SCAN run on CrAlO2Cl2 (space group Pmm2), +1.5% uniaxial strain along [010] finished: total magnetic moment per atom = 0.50 μB/atom
HSE06@PBE run on ordered W0.5Mo0.5Te2 (space group P-6m2), -1.6% (0001) biaxial strain finished: calculated smallest direct gap = 1.617 eV
r2SCAN run on NaCl-type BaSe, uniaxially strained by +3.6% along [111] finished: low-frequency dielectric constant = 12.8 [expt.: unstrained BaSe (Fm-3m): static permittivity 10.7]
MACE-MPA-0 (machine-learned potential) run on Pb4Ge2Se4TeS (space group Amm2) finished: enthalpy of formation = -0.37 eV per atom
LDA run on Ga3N4Y (space group Cmmm), in the unit cell of YSc3N4 finished: calculated energy gap = 0.00 eV
r2SCAN run on luzonite-type In0.25Ga0.75As finished: D_calc = 5.363 g/cm^3, mean distance to the closest neighbouring atom = 2.488 Å, lattice parameter a = 5.780 Å, mean bond length between the Ga site and its 4 nearest neighbours = 2.473 Å
EAM (force field) run on B2 CoFe finished: total energy with respect to the R-3m structure = -37.67 meV atom⁻¹
SevenNet-0+D3(BJ) (machine-learned potential) run on O9Pb3TiZr2 (space group Pm), -2% (001) biaxial strain finished: volume per atom = 14.1 Å³ per atom
GFN1-xTB (tight binding) run on ordered W0.5Mo0.5S1.5Se0.5 (space group Cm), -2% (100) biaxial strain (remark: doubtful) finished: conduction-band effective mass = 0.82 m_0
r2SCAN run on Ge2N4Si (space group Pm) (remark: doubtful) finished: hole eff. mass (directional harmonic avg.) = 5.715 m_0
PBE run on ordered Ge1.5Si1.5N4 (space group R3), +1% (0001) biaxial strain finished: lattice strain perpendicular to the (0001) planes = -0.454 %
PW91 run on NbSe6Sr2Ti (space group P4/mmm) finished: calculated energy gap = 0.00 eV